Computed values

- β-HV2 (space group C2/m, monoclinic), biaxially strained by +1% in the (001) plane: PET-OMAD-S (machine-learned potential) average volume per atom 9.4 Å³/atom
- monoclinic OSb2SiTi (space group Cm, monoclinic): GGA-PBEsol average volume per atom 20.8 Å³/atom
- rhombohedral GaInN2 (space group R3m, rhombohedral), biaxially strained by -2.4% in the (0001) plane: GFN1-xTB (tight binding) average volume per atom 14.5 Å³/atom
- HgGaSeTe (space group P-6m2): PBE+D3 average volume per atom 31.7 Å³/atom
- LaNdO3 (space group P3m1), -1% biaxial strain in the (0001) plane: GGA-PBE average volume per atom 15.8 Å³/atom
- orthorhombic Co8CuNbTi2 (space group Pmm2, orthorhombic), biaxially strained by -2% in the (001) plane: r2SCAN meta-GGA average volume per atom 11.5 Å³/atom
- triclinic CuF6Ti (space group P-1, triclinic): MACE-MPA-0 (machine-learned potential) average volume per atom 14.7 Å³/atom
- Cu10Hg2Sb4S13 (space group I-42m), +2% biaxial strain in the (001) plane: SevenNet-l3i5+D3(BJ) (machine-learned potential) average volume per atom 19.4 Å³/atom
- diamond cubic Si: DFT-LDA average volume per atom 19.8 Å³/atom; vs experimental value: volume = 20.02 Å³/atom (298 K, diffraction)
- orthorhombic BaCaGa4O8 (space group Imm2, orthorhombic): PET-OMAD-S (machine-learned potential) average volume per atom 13.9 Å³/atom; vs experimental value: volume = 14.01 Å³/atom (293 K, diffraction)
- rhombohedral As2GePb (space group R3m, rhombohedral): PBE+D3(BJ) average volume per atom 30.0 Å³/atom
- zinc-blende ScN (space group F-43m): GGA-PBEsol average volume per atom 14.2 Å³/atom; vs experimental value: ScN (Fm-3m): volume = 10.94 Å³/atom (diffraction)
- CuAu-type NiPt: GGA-PBEsol average volume per atom 12.8 Å³/atom
- trigonal Al4SSeTe2 (space group P3m1, trigonal): CHGNet 0.3.0+D3(BJ) (machine-learned potential) average volume per atom 25.3 Å³/atom
- trigonal Hf3S4Se2 (space group P-3m1, trigonal), P-3m1 configuration, 17% heteroatomic pairs: PET-MAD-S 1.6+D3(BJ) (machine-learned potential) average volume per atom 23.2 Å³/atom
- PtCu3Al6 (space group Pm): GGA-PBEsol average volume per atom 14.9 Å³/atom